half-Heusler LiZnAs (F-43m): calculated and measured properties

Density. Calculations give 4.805 g/cm³ with DFT (PBEsol), 4.986 g/cm³ with DFT-LDA, 4.592 g/cm³ with DFT (PBE), 4.75 g/cm³ with r²SCANh, 4.75 g/cm³ with DFT (r2SCAN), 4.68 g/cm³ with hybrid DFT (HSE06), 4.81 g/cm³ with r²SCAN+rVV10 and 4.83 g/cm³ with HSEsol. Measurements give 4.58 g/cm³ (zincblende).

Hole mobility at 300 K. Calculations give 203.8 cm²/(V s) with PBEsol on HSE06 bands + SOC. In the lab it is 30 cm²/(V s) (1e+17 carriers per cm³, 295 K, Hall mobility, Hall effect).

Lattice constant a. Calculations give 5.932 Å with hybrid DFT (HSE06), 5.972 Å with DFT (PBE), 5.906 Å with DFT (r2SCAN), 5.882 Å with DFT (PBEsol) and 5.796 Å with DFT-LDA. In the lab it is 5.94 Å (powder).